DFT results

Calculations on Ba2 Bi2 Pb1 (space group #36) with WC yield a theoretical E_gap of 0.16 eV.
Calculations on Hf1 S1 Te1 (space group #186) (cell parameters taken from MoSTe) with PBE+D3(BJ) yield a theoretical E_gap of 0.00 eV.
Calculations on O5 Sb1 Ta1 (space group #107) with PBE0@PBE yield a theoretical E_gap of 4.54 eV.
Calculations on Fe2 O3 (space group #167) (-1.5% equibiaxial strain in (0001)) with PBEsol yield a theoretical E_gap of 0.00 eV. As measured, Fe2 O3 (α) has a band gap of 2.1 eV (approximate, n-type).
With HSE06@PBE, we obtain for Mg1 O2 Sn1 (space group #74) (+1% [010] uniaxial strain) a theoretical E_gap of 2.38 eV.
With optB86b-vdW, we obtain for SnO (space group Pmn21) a theoretical E_gap of 1.34 eV. Experiment gives SnO (P4/nmm) a band gap of 0.7 eV.
Calculations on ordered Cd0.5Hg0.5S0.5Te0.5 (space group #156) (-1.5% equibiaxial strain in (0001)) with PBEsol yield a theoretical E_gap of 0.00 eV.
Calculations on PbSnSSe (space group R3m) with PBE (remark: doubtful: the gap is so narrow that the bands may be crossed or inverted) yield a theoretical E_gap of 0.14 eV.
Calculations on C7 Si6 Sn1 (space group #160) (-1.2% [0001] uniaxial strain) with PBE yield a theoretical E_gap of 0.49 eV.
Calculations on N2 Ta1 V1 (space group #174) with RPBE yield a theoretical E_gap of 0.00 eV.
Calculations on C5 Ge1 Pb2 Si4 (space group #156) with PBEsol yield a theoretical E_gap of 0.00 eV.
With HSE06@PBE, we obtain for Cd6 Hg1 Pb1 Se8 (space group #6) (+1% equibiaxial strain in (001)) a theoretical E_gap of 0.79 eV.
With r²SCAN, we obtain for Ni3Cu3Sn2 (space group R-3m) (at 10 GPa) a theoretical E_gap of 0.00 eV.
With PBEsol, we obtain for O4 Si1 Ti1 (space group #65) a theoretical E_gap of 1.04 eV.
Calculations on As1 Ni2 P1 Se6 (space group #8) ((001) biaxial strain, ε∥ = -3.6%, ε⊥ = 0) with LDA yield a theoretical E_gap of 0.00 eV.
With HSE06@PBE, we obtain for As4 Sr3 (space group #43) (cell parameters taken from Sr3P4) a theoretical E_gap of 1.02 eV.